MnNi7 in Fm-3m, No. 225, iron-for-manganese substitution, 1 in every 4 substituted; r²SCAN; DOS within ~0.4 eV of E_F 0.912 states/eV per atom; degree of spin polarisation around E_F -66.80 %; net spin magnetic moment per cell 33.52 Bohr magnetons; highest spin magnetic moment among all atomic sites 3.601 Bohr magnetons
Ti5GeSi2 in Ama2; DFT-LDA; DOS within ~0.4 eV of E_F 0.753 states/eV per atom
RuRhAl2 in Fm-3m, No. 225; LAK (remark: doubtful); DOS within ~0.4 eV of E_F 0.340 states/eV per atom
Nb3Al8 in C2/m; vdW-DF2; DOS within ~0.4 eV of E_F 0.411 states/eV per atom
La4Co3PdGe4N4 in I-42m, No. 121; GGA-PBEsol; DOS within ~0.4 eV of E_F 0.446 states/eV per atom; ΔH_mix relative to LaPdGeN (P4/nmm) and LaCoGeN (P4/nmm) 0.675 meV/atom
YRu6P4 in P-6m2, No. 187; LAK; DOS within ~0.4 eV of E_F 0.415 states/eV per atom
KTiS2 in R3m, No. 160, neutral titanium vacancy, 28-atom supercell; HSE; DOS within ~0.4 eV of E_F 0.281 states/eV per atom
UFe4Al8 in C2/m, No. 12, cadmium-for-aluminum substitution (12-fold site), 1 in every 16 substituted; PBEsol+SOC; DOS within ~0.4 eV of E_F 0.943 states/eV per atom; net spin magnetic moment per cell 11.93 Bohr magnetons; highest spin magnetic moment among all atomic sites 1.452 Bohr magnetons; maximum on-site orbital magnetic moment (absolute value) 1.366 Bohr magnetons
Ti5Nb3C2N6 in Pm, Sn substituting for Nb (next to 1 C and 5 N), 1 in 6; GGA-PBEsol; DOS within ~0.4 eV of E_F 0.417 states/eV per atom
L10 FePt; MS0; DOS within ~0.4 eV of E_F 0.628 states/eV per atom; degree of spin polarisation around E_F -46.98 %; highest spin magnetic moment among all atomic sites 3.207 Bohr magnetons; vs measured: ordered moment = 2.8 μB (for Fe, by neutron diffraction, on a bulk sample)
CaPd6Bi in P4/mmm, No. 123; DFT-LDA; DOS within ~0.4 eV of E_F 0.565 states/eV per atom
InGa4P2Sb3 in Cm, S substituting for Sb (next to 2 Ga and 2 In), 1 in 9; GGA-PBEsol; DOS within ~0.4 eV of E_F 0.169 states/eV per atom
TaNbMoRh in F-43m, No. 216, gold-for-rhodium substitution, 1 in every 8 substituted; HSE; DOS within ~0.4 eV of E_F 0.681 states/eV per atom
YbRu2Si2 in I4/mmm, No. 139, neutral ytterbium vacancy, 25-atom supercell; BEEF-vdW; DOS within ~0.4 eV of E_F 0.491 states/eV per atom
AuCu6In in P-6m2, No. 187; rSCAN; DOS within ~0.4 eV of E_F 0.256 states/eV per atom
Nb3Rh in Pm-3n, No. 223, arsenic-for-rhodium substitution, 1 in every 8 substituted; r²SCAN; DOS within ~0.4 eV of E_F 0.802 states/eV per atom
NbIr in Pmma, No. 51; OFR2; DOS within ~0.4 eV of E_F 0.861 states/eV per atom
CaCo5 in P6/mmm; r²SCAN; DOS within ~0.4 eV of E_F 0.912 states/eV per atom; degree of spin polarisation around E_F -74.21 %; highest spin magnetic moment among all atomic sites 1.972 Bohr magnetons
TaWCo9Cu in R3m; r2SCAN+rVV10; DOS within ~0.4 eV of E_F 0.741 states/eV per atom; degree of spin polarisation around E_F -61.11 %; highest spin magnetic moment among all atomic sites 1.632 Bohr magnetons
UB2 in P6/mmm; HSE; DOS within ~0.4 eV of E_F 0.510 states/eV per atom
tetragonal SnO, yttrium-for-tin substitution, 1 in every 16 substituted; r²SCAN; DOS within ~0.4 eV of E_F 0.109 states/eV per atom
Mg7In in Fm-3m, No. 225, neutral indium vacancy, 64-atom supercell; r2SCAN+D3(BJ)-ATM (remark: doubtful); DOS within ~0.4 eV of E_F 0.370 states/eV per atom
MgLaPt in P31m, No. 157, neutral interstitial nitrogen, 27-atom supercell; r2SCAN+SOC; DOS within ~0.4 eV of E_F 0.613 states/eV per atom
Co2Al5 in P63/mmc, No. 194, germanium-for-aluminum substitution (next to 10 Al and 3 Co), 1 in every 20 substituted; r²SCAN; DOS within ~0.4 eV of E_F 0.264 states/eV per atom